[r2SCAN+rVV10] GaMoO₄ (space group #65): density of states within about 0.2 eV of the Fermi energy = 0.206 states/eV per atom
[LDA] AlCu₅Hf (space group #123): density of states within about 0.2 eV of the Fermi energy = 0.337 states/eV per atom
[PET-MAD-S 1.6 (machine-learned potential)] ordered Ca₃Mg₀.₅Cd₁.₅Al (space group #107): cell volume per atom = 27.5 Å^3/atom
[SOGGA11] Ag₃LiY₂Ba₂ (space group #107), -1% uniaxial strain parallel to [001]: theoretical band gap E_g = 0.00 eV
[PBEsol] Zn₃CaSe₄ (space group #6) (remark: doubtful): direction-averaged optical dielectric constant = 6.598, isotropically averaged refractive index n(λ → ∞) = 2.569
[r2SCAN+rVV10] RuNa₂I₆ (space group #148): net magnetic moment μ = 0.22 μB per atom
[HSE06] ordered GaAlTe₀.₅Se₂.₅ (space group #1): enthalpy of formation = -0.78 eV per atom
[MACE-MPA-0 (machine-learned potential)] CoIrSi₂ (space group #4): compression modulus = 268 GPa
[MACE-MPA-0 (machine-learned potential)] V5Pt (space group Cmmm) (remark: without LO-TO splitting): highest Γ-point phonon frequency = 260 cm⁻¹
[r2SCAN] Al₃PdY₃Ge₂ (space group #189): density of states within about 0.2 eV of the Fermi energy = 0.415 states/eV per atom
[GW (G0W0 from HSE06)] BeH₂ (space group #122), -2.4% uniaxial strain parallel to [100]: theoretical direct gap E_g,dir = 9.009 eV
[PET-OMat-S (machine-learned potential)] SnPd₂Au (space group #119): enthalpy of formation = -0.36 eV per atom
[r2SCAN] Si₅C (space group #187), -3% uniaxial strain parallel to [11̄00]: density of states within about 0.4 eV of the Fermi energy = 0.112 states/eV per atom, elastic strain energy = 7.390 meV atom⁻¹, applied uniaxial stress (σ > 0 for tension) = -4.894 GPa
[PET-OMat-S (machine-learned potential)] Sc7GaN8 (space group Cmmm): enthalpy of formation = -1.71 eV per atom
[HSE06] YLiS₂ (space group #141), +1.6% biaxial strain in (001), no Poisson relaxation: theoretical band gap E_g = 2.99 eV
[PET-OMat-S+D3(BJ) (machine-learned potential)] AcLi₂BS₄ (space group #121): cell volume per atom = 18.0 Å^3/atom
[PBEsol] AlYN₂ (space group #12): effective mass of electrons = 0.32 m_0
[GFN1-xTB (tight binding)] B₄PAs₂Sb (space group #25), biaxially strained by +1% in the (100) plane: cell volume per atom = 13.8 Å^3/atom
[SOGGA] ordered LaOCl₀.₅Br₀.₅ (space group #99): enthalpy of formation = -3.15 eV per atom
[AM05] SnTiTe (space group #129): cell volume per atom = 21.6 Å^3/atom
[LDA] AlB2-type ZrB2 (space group P6/mmm): cell volume per atom = 9.9 Å^3/atom; vs measured: volume 10.18 Å³/atom (diffraction)
[vdW-DF3-opt2] YMg₂Sr (space group #123): density of states within about 0.2 eV of the Fermi energy = 1.066 states/eV per atom, average v_F = 2.631 10⁵ m/s, arithmetic mean of the Voigt and Reuss shear moduli = 15.87 GPa, Hill-averaged Young's modulus = 40.39 GPa, C11 = 38.36 GPa, C12 = 26.56 GPa
[PBEsol] GaIn₂Sc₃N₆ (space group #156): C13 = 111.5 GPa, C33 = 165.9 GPa, C44 = 50.30 GPa, Poisson's ratio (Hill) = 0.347, longitudinal wave velocity of the polycrystalline aggregate = 6.415 km/s, v_t (polycrystal) = 3.102 km/s
[HSE06] CrInCaF₆ (space group #149): enthalpy of formation = -3.08 eV per atom
[HSE06] ordered CdSn₀.₅Ge₀.₅P₂ (space group #82): cell volume per atom = 24.0 Å^3/atom
[optB86b-vdW] TiAgKRbOF₅ (space group #44) (remark: doubtful: it includes the strain energy of another functional's geometry): enthalpy of formation = -2.81 eV per atom
[HSE06@PBE] Cd₂BeSTe₂ (space group #119): theoretical direct gap E_g,dir = 1.733 eV
[HSE06] Ru₃Ta₂ (space group #139): theoretical band gap E_g = 0.00 eV
[evGW@r2SCAN] ordered NaBeAs₀.₂₅P₀.₇₅ (space group #107): theoretical band gap E_g = 2.64 eV
[r2SCAN] ordered CaMg₂Te₁.₅S₁.₅ (space group #12): effective mass of electrons = 0.46 m_0
[HSE06] CuAuZnGeS4 (space group I-4): theoretical band gap E_g = 1.55 eV
[HSE03+SOC] Cu₇Ru (space group #225): density of states within about 0.2 eV of the Fermi energy = 0.401 states/eV per atom